Calculated properties

Calculations on hexagonal SrTe [No. 194] (pressure: 1.5 GPa) with PET-OMAD-S+D3(BJ) (machine-learned potential) yield a volume of 33.6 Å³/atom.

Calculations on diamond cubic Sn with DFT (r2SCAN) yield a volume of 35.4 Å³/atom. Experiment gives it a volume of 34.19 Å³/atom (diffraction).

Calculations on tetragonal Fr$_{2}$KInH$_{2}$F$_{4}$ [No. 139] with PET-MAD-S 1.6 (machine-learned potential) yield a volume of 20.6 Å³/atom.

With vdW-DF3-opt2, we obtain for CsLi2RhCl6 [R-3, rhombohedral] a volume of 26.6 Å³/atom.